DFT results

Compound; Space group; System; Method; Result; experiment
CuNbO₃; C2/m; +3% (100) biaxial strain; r2SCAN+D3(BJ)-ATM; calculated lowest direct bandgap 1.265 eV; unstrained CuNbO3 (C2/m): smallest direct gap = 2.09 eV (powder, diffuse reflectance)
RaSrSTe; R3m; lattice fixed to that of BaSrSTe; optPBE-vdW; calculated lowest direct bandgap 2.155 eV; -
Rb₂MgSiO₄; I4̄2m; -; DD-RSH-CAM; calculated lowest direct bandgap 7.811 eV; -
OF2; I41/amd; at 0.5 GPa; DD-r2SCANH; calculated lowest direct bandgap 11.88 eV; -
ordered In₀.₂₅Al₀.₇₅P; P3m1; applied [0001]–[11̄00] shear of +2.25%; PBEsol+SOC; calculated lowest direct bandgap 1.601 eV; -
ordered Al₀.₂₅Ga₀.₇₅P₀.₇₅As₀.₂₅; R3m; -; LDA; calculated lowest direct bandgap 1.465 eV; -
ordered Al₀.₂₅Ga₀.₇₅P; P3m1; applied [0001]–[11̄00] shear of +5.4%; HSE06; "calculated lowest direct bandgap 2.196 eV; E(ε) − E(0) 8.279 meV/atom; stress in shear 2.395 GPa"; -
LiBiS₂; R3̄m; -0.75% (0001) biaxial strain; GW (G₀W₀@PBE); calculated lowest direct bandgap 2.023 eV; -
GaS; R-3m; -2% uniaxial strain along [11-20]; mBEEF; calculated lowest direct bandgap 2.415 eV; GaS (3-layer polytype, R-3m): band gap = 2.55 eV (film, room-temperature photoluminescence)
ScAl₄As₅; I4̄; -; r2SCAN; calculated lowest direct bandgap 2.177 eV; -
ZnCN₂; R3̄m; -; HSE06; calculated lowest direct bandgap 4.750 eV; -
Cd3Be2Se2Te3; R3m; -; r2SCAN; calculated lowest direct bandgap 0.936 eV; -
Mg₂ZnN₂; I4/mmm; -1.2% (100) biaxial strain; r2SCAN0; calculated lowest direct bandgap 2.280 eV; -
BaCdPH; P6₃mc; lattice fixed to that of BaCaPH; HISS; calculated lowest direct bandgap 1.651 eV; -
ordered In₀.₇₅Al₀.₂₅P; P3m1; -; HISS+SOC; calculated lowest direct bandgap 2.357 eV; In0.75Al0.25P (alloy, P63mc): band gap = 2.05 eV (nanostructure, 300 K, cathodoluminescence)
Ga₂AlP₃; I4̄m2; +0.75% (001) biaxial strain; WC; calculated lowest direct bandgap 1.617 eV; -
ordered YSc₀.₅In₀.₅N₂; Cmmm; -; TM; calculated lowest direct bandgap 0.895 eV; -
CsMg4PAs2; P4/mmm; +2% biaxial strain in the (100) plane; DD-PBE0; calculated lowest direct bandgap 2.236 eV; -
ZnGeO₃; P1̄; -; HISS; calculated lowest direct bandgap 5.298 eV; -
wurtzite BeTe; P63mc; -1.2% biaxial strain in the (0001) plane; MS2; calculated lowest direct bandgap 3.360 eV; unstrained BeTe (zinc blende, F-43m): smallest direct gap = 4.1 eV (300 K, optical reflection)
ordered MgSi₀.₅Ge₀.₅Sb₂; I4̄; -; B1WC; calculated lowest direct bandgap 1.431 eV; -
ordered Sc₂Se₂.₅S₀.₅; Pm; -; AM05; calculated lowest direct bandgap 1.064 eV; -
wurtzite InP; -; -4.5% (101̄0) biaxial strain; PBEsol; calculated lowest direct bandgap 0.490 eV; InP (P63mc): band gap = 1.42 eV (nanostructure, 300 K, photoluminescence)
Be3CdS3Se; R3m; -; HSE06; calculated lowest direct bandgap 1.932 eV; -